orthorhombic RbNaH₂I₄ (I222)
functional: optB88-vdW
volume: 35 Å^3/atom

orthorhombic Zr₂Br₅Cl (Amm2)
functional: HSE06+D3(BJ)
formation energy per atom: -1.8 eV atom⁻¹

rhombohedral Ge₂STe (R3m), at p = 4 GPa
functional: hybrid DFT (HSE06)
calculated smallest direct gap: 0.584 eV

cubic Sc₅AgS₈ (F4̄3m)
functional: DFT-PBEsol
elastic stiffness constant C44: 27.07 GPa
Voigt-Reuss-Hill Poisson ratio ν_VRH: 0.379
polycrystalline longitudinal sound velocity: 5.692 km s⁻¹
isotropic aggregate VS: 2.515 km s⁻¹
Debye temperature derived from elastic moduli: 304.7 K

tetragonal Hf₅Mg (P4/mmm)
functional: TM
density of states within about 0.2 eV of the Fermi energy: 1.067 states/eV per atom

rhombohedral Ta₂W₄Mo (R3̄m), +0.8% axial strain in the [0001] direction
functional: DFT (r2SCAN)
length of lattice vector a: 4.495 Å
lattice constant c: 19.69 Å
crystallographic density Dx: 17.25 g/cm³
mean nearest-neighbour (NN) spacing: 2.732 Å
smallest first-neighbour distance of molybdenum: 2.755 Å
first-shell Mo bond distance (max.): 2.781 Å

orthorhombic Sc₂NiBi (Amm2)
functional: hybrid DFT (HSE06)
calculated bandgap energy: 0.0 eV

orthorhombic V₂TiMoS₈ (Pmm2)
functional: HSE06+D3(BJ)
volume: 17 Å^3/atom

tetragonal Y₃PdLi₂ (P4/mmm)
functional: hybrid DFT (HSE06)
volume: 24 Å^3/atom

InGa4Sb5 (R3m), -1.2% biaxial strain in the (0001) plane
functional: DFT (r2SCAN)
remark: without LO-TO splitting
highest-frequency Γ mode without LO–TO splitting: 225 cm^-1

Cs2LiAlCl6 (Fm-3m), at 1.5 GPa
functional: DFT-PBEsol
volume: 24 Å^3/atom

SrCaO2 (P4/mmm)
functional: r2SCAN+D3(BJ)
static dielectric constant κ: 23

tetragonal MnFe₂Co₃ (P4/mmm), +1.2% biaxial strain parallel to (110)
functional: DFT (r2SCAN)
volume: 12 Å^3/atom

tetragonal Ba₂NiAgN (P4/mmm)
functional: DFT (r2SCAN)
volume: 24 Å^3/atom

Cu2CdI4 (P-42m)
functional: PET-OMat-S (machine-learned potential)
lowest optical phonon frequency at Γ (imaginary shown as negative): 41.48 cm^-1

monoclinic CaIn₄Sb₂ (C2/m)
functional: DFT-PBEsol
K0: 43 GPa

Li7TaO6 (R3), -2.4% biaxial strain in the (0001) plane
functional: DFT (r2SCAN)
static dielectric constant κ: 12

trigonal CaBePH (P3m1)
functional: DFT-PBEsol
formation energy per atom: -0.8 eV atom⁻¹

LiMgPdSn-type TiFeCoAl
functional: DFT (LDA)
volume: 11 Å^3/atom

orthorhombic ruthenium tetracarbonyl (RuC₄O₄) (Ibam)
functional: r2SCAN+rVV10
volume: 15 Å^3/atom
experimental value: RuC4O4 (P21/c): volume = 15.91 Å³/atom (diffraction)

SrBa3S4 (R-3m)
functional: DFT (LDA)
remark: without LO-TO splitting
highest-frequency Γ mode without LO–TO splitting: 260 cm^-1

tetragonal CdCuO₂ (I4̄2d)
functional: OFR2
density of states within about 0.2 eV of the Fermi energy: 0.417 states/eV per atom
electron spin polarization in an energy window around EF: -70.77 %
highest spin magnetic moment among all atomic sites: 0.590 Bohr magnetons

cubic Ti₂MoGa (Fm3̄m)
functional: DFT (r2SCAN)
remark: without LO-TO splitting
highest-frequency Γ mode without LO–TO splitting: 260 cm^-1

BiAlPAs (Cc)
functional: DFT (r2SCAN)
volume: 25 Å^3/atom